* monoclinic tungstic oxide [No. 9]: r²SCAN net moment 0.00 μB/atom
* orthorhombic BrCuHgS [No. 33]: r²SCAN+rVV10 volume 23.5 Å³/atom; vs measured: BrCuHgS (Pbam): volume = 23.74 Å³/atom (diffraction)
* orthorhombic Ca2Pt3Si5 [No. 72]: r²SCAN density 7.78 g/cm³, energy above competing phases -31 meV/atom, cohesive energy 5.34 eV/atom, states at Fermi level 0.27 per eV per atom
* rhombohedral Cl2PZr2 [No. 166]: r²SCAN+rVV10 energy of formation -1.85 eV/atom
* orthorhombic potassium metatitanate [No. 63]: r²SCAN volume 15.8 Å³/atom
* tetragonal AlPt7 [No. 123]: r²SCAN calculated band gap 0.00 eV
* cubic AuRb2Tl [No. 225], wavelength: 633, thickness: 10: GGA-PBEsol least plasma energy over polarisations 4.45 eV, ratio of the second-greatest to the greatest of the three principal plasma energies 1, width of the clear window above the lowest plasmon 0.31 eV, reflectance at 633 nm 74 %, plasmonic quality −ε1/ε2 at 633 nm 3.01, lightness L* 54
* tetragonal InNa5O4 [No. 111]: r²SCAN energy of formation -1.35 eV/atom
* indium(III) phosphide: HSE calculated band gap 1.37 eV; vs measured: band gap = 1.35 eV (sphalerite, at Γ)
* rhombohedral I2InTl [No. 166]: HSE06+D3 energy of formation -0.54 eV/atom
* orthorhombic potassium calcium triiodide [No. 63]: r²SCAN+rVV10 volume 39.3 Å³/atom
* tetragonal Ac2Bi3LaTe2 [No. 139]: r²SCAN density 8.38 g/cm³, energy above competing phases 39 meV/atom, cohesive energy 4.16 eV/atom, states at Fermi level 0.20 per eV per atom